Crystal, Symmetry, Case, Functional, Atomic volume [A^3/atom], experimental value
NiNb2O6 (nickel niobate), P4_2/mnm, -, r2SCAN meta-GGA, 11.3, NiNb2O6 (Pbcn): volume = 11.09 Å³/atom (diffraction)
Ta4RhAl, I422, -, SOGGA11, 17.5, -
cubic antiperovskite Ba3SnO, -, pressure: 4 GPa, r2SCAN+SOC, 30.1, Ba3SnO (Pm-3m) at ambient pressure: volume = 32.34 Å³/atom (diffraction)
MnFe3, R-3m, +1.2% uniaxial strain parallel to [0001], PET-OMat-S (machine-learned potential), 11.3, -
HfScRu, Pmmm, -, PET-OMat-S (machine-learned potential), 18.9, -
N-niobium pentoxide, -, -1.2% biaxial strain parallel to (001), DFT (PBEsol), 13.8, unstrained Nb2O5 (C2/c): volume = 11.91 Å³/atom (diffraction)
HfZrCu2Ga2, P-6m2, "P-6m2-ordered, unlike-pair fraction 50%", r2SCAN+rVV10, 16.0, -
YCuSnS3, P2_1/m, +1.5% biaxial strain parallel to (001), r2SCAN meta-GGA, 22.5, -